Within r2SCAN+rVV10, tetragonal LiFeSe$_{2}$ (space group I$\bar{4}$2d) is found to have a net magnetization of 0.0 μ_B/atom.
rhombohedral TiTe$_{2}$ (space group R$\bar{3}$m) was studied in r2SCAN+D4, where its net magnetization equals 0.0 μ_B/atom.
orthorhombic Re$_{3}$Be$_{2}$Si$_{4}$ (space group Fddd) was studied in PBE, where its net magnetization equals 0.0 μ_B/atom.
Within r2SCAN+rVV10, CuGe2O5(OH) (space group Pmn21) (remark: the magnetic order is undecided) is found to have a net magnetization of 0.2 μ_B/atom.
Within r2SCAN, monoclinic LiCuFeF$_{6}$ (space group Pc) (remark: the magnetic order is undecided) is found to have a net magnetization of 0.4 μ_B/atom.
cubic Hf$_{4}$Os$_{3}$Pd (space group Im$\bar{3}$m) was studied in PBE, where its net magnetization equals 0.0 μ_B/atom.
Within PBE0, ScF3 (space group Pm-3m) is found to have a net magnetization of 0.0 μ_B/atom.
Within PBE, tetragonal Zr$_{3}$Bi (space group I$\bar{4}$) is found to have a net magnetization of 0.0 μ_B/atom.
trigonal KCu$_{3}$O$_{2}$ (space group P$\bar{3}$m1) was studied in r2SCAN+rVV10, where its net magnetization equals 0.0 μ_B/atom.
orthorhombic Li$_{7}$Rh$_{6}$IrB$_{4}$ (space group Cmmm) was studied in r2SCAN, where its net magnetization equals 0.0 μ_B/atom.
CsAg3S2 (space group R-3m) was studied in r2SCAN, where its net magnetization equals 0.0 μ_B/atom.
orthorhombic RbTbZnTe$_{3}$ (space group Cmcm) was studied in r2SCAN (remark: 4f moments left out), where its net magnetization equals 0.0 μ_B/atom.
Bi2Ge2TeSe4 (space group P-3m1) was studied in r2SCAN+D4, where its net magnetization equals 0.0 μ_B/atom.
Within r2SCAN, NiAuSn2 (space group P-3m1) is found to have a net magnetization of 0.0 μ_B/atom.
tetragonal RaZn$_{2}$Si$_{2}$ (space group I4/mmm) was studied in r2SCAN, where its net magnetization equals 0.0 μ_B/atom.
monoclinic K$_{2}$NaAlH$_{5}$ (space group C2) was studied in r2SCAN, where its net magnetization equals 0.0 μ_B/atom.
Within r2SCAN, triclinic TiSi$_{5}$O$_{12}$ (space group P1) is found to have a net magnetization of 0.0 μ_B/atom.
tetragonal MnRuO$_{4}$ (space group I4$_{1}$md) was studied in HSE06, where its net magnetization equals 0.0 μ_B/atom.
RuScSr<sub>2</sub>O<sub>6</sub> (space group P2<sub>1</sub>/c) was studied in PBE, where its net magnetization equals 0.0 μ_B/atom.
o'-P$_{2}$O$_{5}$ was studied in r2SCAN+rVV10, where its net magnetization equals 0.0 μ_B/atom.
Rb2SnI6 (space group P21/c) was studied in r2SCAN+rVV10, where its net magnetization equals 0.0 μ_B/atom.
monoclinic NaLiTiO$_{3}$ (space group C2/c) was studied in r2SCAN, where its net magnetization equals 0.0 μ_B/atom.
orthorhombic AgGaO$_{2}$ (space group Pna2$_{1}$) was studied in r2SCAN, where its net magnetization equals 0.0 μ_B/atom.
Within PBE, orthorhombic Hf$_{3}$Ni$_{2}$Sn$_{3}$ (space group Cmcm) is found to have a net magnetization of 0.0 μ_B/atom.
Within r2SCANh, tetragonal KTiCuAs$_{2}$ (space group I$\bar{4}$m2) is found to have a net magnetization of 0.0 μ_B/atom.
cubic FeCrF$_{6}$ (space group Fm$\bar{3}$m) was studied in r2SCAN+U, where its net magnetization equals 0.0 μ_B/atom.
Within r2SCAN, orthorhombic ZnCr$_{2}$S$_{4}$ (space group Imma) (remark: the magnetic order is undecided) is found to have a net magnetization of 0.9 μ_B/atom. In the lab, ZnCr2S4 (Fd-3m) shows a saturation moment per atom of 0.8571 μB (single crystal, in a saturating field, 1.5 K, pulsed-field magnetisation).
Within r2SCAN+rVV10, orthorhombic Bi$_{2}$Se$_{2}$S (space group Pnma) is found to have a net magnetization of 0.0 μ_B/atom.
tetragonal Hf$_{2}$VCo$_{5}$B$_{2}$ (space group P4/mbm) was studied in r2SCAN, where its net magnetization equals 0.3 μ_B/atom.
cubic CdZrF$_{6}$ (space group Fm$\bar{3}$m) was studied in HSE06, where its net magnetization equals 0.0 μ_B/atom.
Rb2BrCl (space group R-3m) was studied in r2SCAN+rVV10, where its net magnetization equals 0.0 μ_B/atom.
trigonal Zr$_{3}$S$_{2}$Cl$_{6}$ (space group P$\bar{3}$m1) was studied in PBEsol, where its net magnetization equals 0.0 μ_B/atom.